Calculated properties

GGA-PBE predicts that YInN2 in R-3m has a calculated smallest direct gap of 1.700 eV. GGA-PBEsol gives delafossite CuInO₂ a density of 6.399 g/cm³, a mean distance to the nearest neighbour of 1.922 Å, a lattice constant a of 3.299 Å, a lattice constant c of 17.37 Å and a mean distance from the In site to its 6 nearest neighbours of 2.179 Å. When CuInO2 (R-3m) is measured, a = 3.292, c = 17.388 Å (delafossite). PBE+D3(BJ) gives orthorhombic AuInH₄ in Cmmm (at 4.5 GPa) a volume of 10.5 Å³ per atom. rev-vdW-DF2 gives monoclinic Ta₄Se₅S₃ in Cm a formation energy of -0.96 eV per atom. GGA-PBEsol gives hexagonal HfMoN₂ in P-6m2 a density of states within about 0.2 eV of the Fermi level of 0.432 states/eV per atom and a mean Fermi velocity of 4.751 10⁵ m/s. GGA-PBEsol predicts that dhcp Mg in P63/mmc (started as P63/mmc) has an elastic constant C44 of 17.31 GPa, a Poisson's ratio (Hill average) of 0.283, a longitudinal speed of sound in a polycrystal of 5.921 km/s, a transverse speed of sound in a polycrystal of 3.255 km/s and an elastic Debye temperature of 382.1 K. In the lab, Mg (hcp, P63/mmc) shows a Debye temperature of 396 K (0 K, calorimetric). In the lab, Mg (phase not stated) shows a Poisson's ratio of 0.28 (120 K), a longitudinal speed of sound of 5.77 km/s (bulk (plate) velocity) and a transverse speed of sound of 3.05 km/s (polycrystal, drawn and annealed). PBE+D3(BJ) predicts that PbMnI4 in R-3m (+1% biaxial strain in the (0001) plane) has a lattice constant a of 4.304 Å, a lattice constant c of 41.53 Å, a density of 5.756 g/cm³, a mean distance to the nearest neighbour of 3.073 Å, a shortest distance from Pb to its first shell of neighbours of 3.209 Å and a longest distance from Pb to its first shell of neighbours of 3.209 Å. r²SCAN gives monoclinic CdCrV₃O₁₀ in C2/m a magnetic moment of 0.20 μB per atom. HSE06@PBE predicts that monoclinic B₆N₅P in Cm (-1% biaxial strain in the (010) plane) has a calculated band gap of 2.43 eV. r²SCAN predicts that trigonal PdPtTe₂ in P-3m1 (at 4 GPa) has a calculated band gap of 0.00 eV. GGA-PBEsol gives monoclinic VNbAs₂Cl₂ in P2/m (+1% biaxial strain in the (010) plane) a largest spin moment on one atom of 1.419 μB, an energy relative to the unstrained cell of 1.229 meV/atom and a mean in-plane stress, positive in tension of 1.045 GPa. HSE06@PBE predicts that trigonal K₃Sb₂Cl₉ in P321 (+3% biaxial strain in the (0001) plane) has a calculated band gap of 3.30 eV. GGA-PBE predicts that trigonal Pb₃Ge₂Si in P3m1 (on the lattice of Sn3Ge2Si) has a mean distance to the nearest neighbour of 2.660 Å and a mean distance from the Pb site to its 4 nearest neighbours of 2.671 Å. AM05 gives cubic LiSrTiH₆ in F-43m (remark: doubtful: it includes the strain energy of another functional's geometry) a formation energy of -0.13 eV per atom. GGA-PBE gives cubic Mn₆AlGaC₂ in Fm-3m (spins ferromagnetic) a magnetic moment of 0.78 μB per atom. GGA-PBEsol predicts that trigonal Hg₂SeTe in P3m1 (remark: without LO-TO splitting) has a highest zone-center phonon of 160 cm⁻¹. GGA-PBE predicts that trigonal ScYN₂ in P3m1 has a formation energy of -1.90 eV per atom. GGA-PBE gives orthorhombic BaRuO₃ in Imma (on the lattice of SrRuO3) a density of states within about 0.4 eV of the Fermi level of 0.598 states/eV per atom, a spin polarisation near the Fermi level of -2.65 % and a largest spin moment on one atom of 0.788 μB. PBE+D3(BJ) predicts that trigonal ZrMo₂O₈ in P-3m1 (+1.5% biaxial strain in the (0001) plane, other dimensions held) has a mean distance to the nearest neighbour of 1.796 Å, a shortest distance from Zr to its first shell of neighbours of 2.098 Å and a longest distance from Zr to its first shell of neighbours of 2.098 Å. SevenNet-0+D3(BJ) (machine-learned potential) gives rhombohedral Ga₂TeSe in R3m (+1% biaxial strain in the (0001) plane) (remark: without LO-TO splitting) a highest zone-center phonon of 264 cm⁻¹. MACE-MPA-0 (machine-learned potential) predicts that monoclinic TaNb₇C₈ in P2/m has a formation energy of -0.56 eV per atom. SevenNet-l3i5 (machine-learned potential) predicts that rock-salt SnTe has a volume of 33.0 Å³ per atom. In experiments on SnTe (Fm-3m), the volume is 31.55 Å³/atom (diffraction). BLYP gives hexagonal ZrRuC in P-62m (-1.2% biaxial strain in the (11-20) plane) a calculated band gap of 0.00 eV. GGA-PBE gives tetragonal NbNi₃ in I4/mmm (at 6 GPa) a volume of 12.1 Å³ per atom. Measurements on NbNi3 (I4/mmm) at ambient pressure find a volume of 12.14 Å³/atom (diffraction).